DFT results

In3GaSbAs3 (Pmm2), +1% biaxial strain in the (001) plane by LDA => volume per atom 28 Å^3/atom
VWO5 (I4mm) by AM05 => calculated band gap E_g 0.0 eV
chromium silver copper oxide (Cr9Ag2CuO16) (No. 115) by PBE+U => formation energy per atom -1.9 eV/atom
GeSb2Se2Te2 (No. 166), +1.5% biaxial strain in the (0001) plane by LDA => density of electronic states g(E) within roughly 0.2 eV on either side of the Fermi level 0.125 states/eV per atom, energy relative to the unstrained structure 2.675 meV/atom, direction-averaged in-plane stress σ_ip (positive for tension) 1.100 GPa
SnPb7S4Se4 (No. 65) by PBEsol => lattice parameter along the a axis 8.458 Å, cell length b 16.91 Å, unit-cell edge length c 5.980 Å, volumetric mass density 7.815 g/cm^3, average nearest-neighbour interatomic distance 2.971 Å
In3NAsSb (No. 156), at 0.5 GPa by revPBE+D3(BJ) => density of electronic states g(E) within roughly 0.4 eV on either side of the Fermi level 0.143 states/eV per atom
scandium indium nitride (Sc2InN3) (No. 12), C2/m order with 39% unlike pairs by PBE (remark: doubtful: it includes the strain energy of another functional's geometry) => formation energy per atom -1.2 eV/atom
HfZr2TiO8 (Cm) by SCAN => orientationally averaged effective hole mass (harmonic average) 3.416 m₀
BiSbS3 (No. 5) by PBE => shortest Bi–X distance (X in the first shell) 2.616 Å, distance from Bi to its farthest first-shell neighbor 2.643 Å
AlB2-type ZrB2 (No. 191) by PBEsol => lowest q = 0 optical phonon frequency ν_opt (minus sign if imaginary) 461.3 1/cm
intermetallic Mn6PtNi5 (No. 10), -2.4% biaxial strain in the (010) plane by PBE => volume per atom 13 Å^3/atom
iron cobalt nickel boride (FeCo2NiB4) (No. 6), at 16 GPa by r²SCAN => volume per atom 7 Å^3/atom
half-Heusler SnPdHf by revPBE => VRH Poisson's ratio 0.293, polycrystalline P-wave velocity 4.343 km/s, aggregate shear-wave velocity V_S 2.351 km/s, Debye characteristic temperature from elastic data 279.1 K
copper lead fluoride (CuPbF6) (No. 2) by MACE-MPA-0 (machine-learned potential) => volume per atom 15 Å^3/atom
MnI2 (P-3m1), at 6 GPa by rev-vdW-DF2 (remark: not the ground state) => volume per atom 28 Å^3/atom
HT-clinoenstatite MgSiO3 by HSE06@PBE => calculated band gap E_g 6.4 eV [experiment: MgSiO3 (enstatite, Pbca): band gap 8.8 eV (300 K, normal-incidence specular reflectance)]
SnGeSi4O12 (C2), -0.8% biaxial strain in the (001) plane by HSE06@PBE => calculated minimum vertical band gap 5.713 eV
FePtPdNi (P2/m) by PBEsol => volume per atom 13 Å^3/atom
intermetallic Ni2AgSn (No. 225), +2.4% biaxial strain in the (111) plane by PET-OMat-S (machine-learned potential) => energy relative to the unstrained structure 12.32 meV/atom, direction-averaged in-plane stress σ_ip (positive for tension) 5.402 GPa
barium tin lead oxide (Ba4Sn3PbO12) (No. 229) by PBE => volume per atom 15 Å^3/atom
InSc5N6 (Cm) by WC => conduction-band effective mass 0.52 m₀
MgGeO3 ilmenite, on the lattice of MgTiO3 by PET-OMat-S (machine-learned potential) => elastic constant C44 59.89 GPa, VRH Poisson's ratio 0.253, polycrystalline P-wave velocity 7.200 km/s, aggregate shear-wave velocity V_S 4.139 km/s, Debye characteristic temperature from elastic data 624.0 K [experiment: unstrained MgGeO3 (ilmenite structure, R-3): longitudinal speed of sound 7.97 km/s (polycrystal), transverse speed of sound 4.21 km/s (polycrystal)]
intermetallic Cu2CoSn (No. 225) by optB86b-vdW (remark: doubtful: it includes the strain energy of another functional's geometry) => formation energy per atom 0.2 eV/atom
Y4PN3 (No. 221) by SevenNet-l3i5 (machine-learned potential) => Voigt–Reuss–Hill shear modulus 78.26 GPa, Hill-averaged Young's modulus 190.7 GPa, elastic constant C11 218.5 GPa, elastic constant C12 60.21 GPa, elastic constant C44 77.66 GPa
Pb3Si3N8 (No. 146) by PET-MAD-S 1.6 (machine-learned potential) => elastic constant C44 46.71 GPa, VRH Poisson's ratio 0.356, polycrystalline P-wave velocity 5.255 km/s, aggregate shear-wave velocity V_S 2.487 km/s, Debye characteristic temperature from elastic data 354.8 K
B2 ScMg, -2% uniaxial strain along [110] by r²SCAN (remark: without LO-TO splitting) => highest optical phonon frequency at Γ 276 1/cm
titanium cobalt palladium germanide (Ti3CoPd2Ge3) (No. 38) by PBE => density of electronic states g(E) within roughly 0.2 eV on either side of the Fermi level 0.777 states/eV per atom
ordered Hf0.25Zr0.75O2 (No. 121), +1.5% uniaxial strain along [001] by PBEsol => orientationally averaged effective hole mass (harmonic average) 1.262 m₀
ZrGeO4 (No. 119), at 8 GPa by PBEsol (remark: without LO-TO splitting) => highest optical phonon frequency at Γ 765 1/cm [experiment: ZrGeO4 (I41/a) at ambient pressure: highest zone-centre phonon 802 cm⁻¹ (powder, Raman spectroscopy)]
ordered SnS1.5Se0.5 (No. 8), at 1.5 GPa by r2SCAN+D3(BJ) => calculated minimum vertical band gap 1.141 eV
Hf2TiSiO8 (Cmm2) by HSE06 => calculated band gap E_g 3.7 eV
HgNBr (No. 14), at 4 GPa by GLLB-SC => calculated band gap E_g 1.1 eV